Simulation summary

| compound | space group | system | functional | remark | highest phonon wavenumber at q = 0 (without LO–TO splitting) [cm-1] | measured |
|---|---|---|---|---|---|---|
| Ba2ZrTiO6 | Fm-3m, no. 225 | - | rigid-ion Morse (force field) | without LO-TO splitting | 856 | - |
| AlCl3 | C2/m, no. 12 | ε_[010] = -0.5%, uniaxial | PBE+D3(BJ) | without LO-TO splitting | 443 | - |
| alpha-GeTe | R3m | - | r2SCAN meta-GGA | without LO-TO splitting | 158 | highest zone-centre phonon 122 cm⁻¹ (rhombohedral, A1 mode, Raman) |
| Cs2SnI6 double perovskite | - | [001] axis strained by +2%, remaining dimensions unchanged | PBE+D3(BJ) | without LO-TO splitting | 149 | - |
| Ni3Sb | Pm-3m, no. 221 | - | CHGNet 0.3.0 (machine-learned potential) | without LO-TO splitting | 178 | - |
| ε-FeSi | P213 | +0.8% biaxial strain in the (001) plane | SevenNet-l3i5 (machine-learned potential) | without LO-TO splitting | 384 | unstrained FeSi (cubic, P213): highest zone-centre phonon 466 cm⁻¹ (single crystal, 20 K, infrared reflectivity with Kramers-Kronig analysis) |
| ZnSe | F-43m, no. 216 | cell parameters taken from ZnS | Stillinger-Weber (force field) | without LO-TO splitting | 382 | unstrained ZnSe (zinc blende, F-43m): highest zone-centre phonon 205 cm⁻¹ (powder, 300 K, Raman scattering) |
| zinc-blende HgSe | F-43m | at 0.5 GPa | r2SCAN meta-GGA | without LO-TO splitting | 119 | HgSe (F-43m) at ambient pressure: highest zone-centre phonon 133 cm⁻¹ (90 K, Raman scattering) |
| RuSe2 | Pnnm, no. 58 | ε_[010] = -2.4%, uniaxial | DFT (PBEsol) | without LO-TO splitting | 304 | - |
| tetragonal BaTiO3 | P4mm | +1.2% uniaxial strain along [001] | DFT (PBE) | without LO-TO splitting | 588 | unstrained BaTiO3 (P4mm): highest zone-centre phonon 515 cm⁻¹ (single crystal, Raman) |
| CaF2-type PtAl2 | - | - | PET-OMat-S (machine-learned potential) | without LO-TO splitting | 269 | - |
| L10 NiFe | - | - | EAM (force field) | without LO-TO splitting | 297 | - |
| D022 NbAl3 | I4/mmm | - | PW91 | doubtful: differences from other cells or methods may come from unequal k-meshes, smearings or other settings; without LO-TO splitting | 352 | - |
| orthorhombic Na2CrO4 | - | - | r2SCAN meta-GGA | doubtful; without LO-TO splitting | 981 | - |
| Sc2O2Te | I4/mmm | - | DFT (PBE) | without LO-TO splitting | 538 | - |
| 4H-SiC | P63mc, no. 186 | ε_[1-100] = +0.8%, uniaxial | non-SCC DFTB (tight binding) | without LO-TO splitting | 795 | unstrained SiC (3-layer polytype, F-43m): highest zone-centre phonon 795 cm⁻¹ (Raman) |
| K2Cu2Cl3Br3 | Cm, no. 8 | - | PET-OMat-S (machine-learned potential) | without LO-TO splitting | 286 | - |
| SrHfO3 | Imma | - | DFT (PBEsol) | without LO-TO splitting | 820 | - |
| trigonal Te | - | -1% (0001) biaxial strain | PET-MAD-S 1.6 (machine-learned potential) | without LO-TO splitting | 137 | unstrained Te (P3221): highest zone-centre phonon 141 cm⁻¹ (Raman at room temperature) |
| BiSbSeTe2 | - | 2D sheet, +1% in-plane biaxial strain | DFT (PBEsol) | without LO-TO splitting | 175 | - |
| TiSiO4 | P-6m2, no. 187 | - | DFT (PBE) | without LO-TO splitting | 1157 | - |
| alpha-Al2O3 | R-3c, no. 167 | 9 GPa | DFT (PBEsol) | without LO-TO splitting | 777 | Al2O3 (corundum, R-3c) at ambient pressure: highest zone-centre phonon 751 cm⁻¹ (ceramic, Raman backscattering) |
| hexagonal Na3Sb | P63/mmc | +1.2% biaxial strain in the (11-20) plane | DFT (PBEsol) | without LO-TO splitting | 199 | - |
| LaScAl2O6 | I-42m, no. 121 | - | MACE-MPA-0 (machine-learned potential) | without LO-TO splitting | 748 | - |
| CdO | P42/mnm, no. 136 | - | DFT (PBE) | without LO-TO splitting | 470 | CdO (rocksalt, Fm-3m): highest zone-centre phonon 262 cm⁻¹ (infrared measurements) |
| ordered Al0.5Ga0.5N | P3m1, no. 156 | - | r2SCAN+rVV10 | without LO-TO splitting | 724 | - |
| SnWO5 | Pm | - | r2SCAN meta-GGA | without LO-TO splitting | 898 | - |
| tausonite (SrTiO3) | - | 16 GPa | DFT (PBEsol) | without LO-TO splitting | 627 | SrTiO3 (cubic perovskite, Pm-3m) at ambient pressure: highest zone-centre phonon 544 cm⁻¹ (single crystal, 300 K, infrared ellipsometry) |
| Fe6PtNi | P4/mmm, no. 123 | - | DFT (PBEsol) | without LO-TO splitting | 297 | - |
| LiCuBr2 | Pmn21, no. 31 | - | PET-OMAD-S (machine-learned potential) | without LO-TO splitting | 334 | - |
| GaB6P7 | R3m, no. 160 | - | DFT (PBEsol) | without LO-TO splitting | 793 | - |
| ScGaAlN3 | I4mm, no. 107 | -3% (001) biaxial strain | DFT (PBEsol) | without LO-TO splitting | 685 | - |